DFT results

formula; space group; case; experiment; theory; average volume per atom [Å³ per atom]
wurtzite CdTe; P63mc; -1% biaxial strain in the (0001) plane; unstrained CdTe (F-43m): volume 34.01 Å³/atom (diffraction); SevenNet-0 (machine-learned potential); 36.0
K2FI; No. 123; at p = 1 GPa; -; PET-OMat-S (machine-learned potential); 28.0
rock-salt NaBr; Fm-3m; at 1.5 GPa; NaBr (Fm-3m) at ambient pressure: volume 26.64 Å³/atom (diffraction); PET-OMAD-S+D3(BJ) (machine-learned potential); 23.3
γ-silicon nitride; No. 227; -; Si3N4 (P63/m): volume 10.42 Å³/atom (diffraction); PBEsol; 8.4
KLaTi2Se6; P4/mmm; -; -; r2SCAN; 25.0
Hf2Ta3C5; No. 12; [010] axis strained uniaxially by -2%; -; PBE; 11.5
Sc4AlN5; No. 12; ε_biax = -2% in the (010) plane; -; PBE; 10.6
W2MoO9; No. 65; ε_biax = -4.5% in the (010) plane; -; LDA; 13.6
MgPb4Se2Te3; No. 119; -; -; r²SCAN+SOC; 39.9
ThGa2; No. 191; ε_biax = -0.75% in the (0001) plane; unstrained ThGa2 (P6/mmm): volume 22.17 Å³/atom (diffraction); r2SCAN; 22.0
Fe2Co3PdNi2; Pmm2; -; -; EAM (force field); 11.8
BaHfTi2O7; Imma; -; -; r2SCAN; 12.3
α-tin monoxide; No. 129; ε_biax = +1.6% in the (001) plane; unstrained SnO (P4/nmm): volume 17.46 Å³/atom (diffraction); PBE+D3(BJ); 17.8
Fe2SiP; No. 26; NM calculation; -; PBE; 11.3
orthorhombic potassium thioantimonate; -; ε_biax = +2% in the (001) plane; unstrained K3SbS4 (Cmc21): volume 29.12 Å³/atom (diffraction); PBE; 31.8
calcite-type SrCO3; R-3c; -3% uniaxial strain along [1-100]; unstrained SrCO3 (Pnma): volume 12.84 Å³/atom (diffraction); r2SCAN; 14.4
AgCu2Al; No. 187; -; -; LDA; 13.3
Cu2InGaSe4; No. 82; ε_biax = +1% in the (001) plane; -; LDA; 22.8
Sn3ZnO4; No. 8; -; -; rev-vdW-DF2; 16.6
Ge2TiSiN4; I-4; -; -; PBEsol; 13.0
2H-MoTe2; P63/mmc; +1% uniaxial strain along [11-20]; unstrained MoTe2 (P63/mmc): volume 24.96 Å³/atom (diffraction); r²SCAN+rVV10; 25.9
Li7BiO6; No. 146; -; -; MACE-MPA-0 (machine-learned potential); 10.3
ScVSi2; No. 26; [001] axis strained uniaxially by +4.5%; -; PBEsol; 15.3
GaInO3; No. 155; [0001] axis strained uniaxially by -1.5%; unstrained GaInO3 (P63/mmc): volume 11.42 Å³/atom (diffraction); MACE-MPA-0+D3(BJ) (machine-learned potential); 11.3
EuCaHfTiO6; No. 216; -; -; PBE; 12.9
CsRbGe2I6; No. 6; -; -; LDA; 38.4
simple cubic tin; -; -; Sn (I41/amd): volume 27.05 Å³/atom (diffraction); SevenNet-l3i5 (machine-learned potential); 29.5
titanium orthosilicate (TiSiO4); No. 46; -; -; PBEsol; 22.4
Sb4N5; No. 87; -; -; PBEsol; 14.9
SnSi3Ge4; No. 215; -; -; PBEsol; 22.8
HfZrO4; I-4m2; -; -; PET-OMat-S (machine-learned potential); 14.4
GaTiTaO6; P42nm; -; -; MACE-MPA-0+D3(BJ) (machine-learned potential); 10.8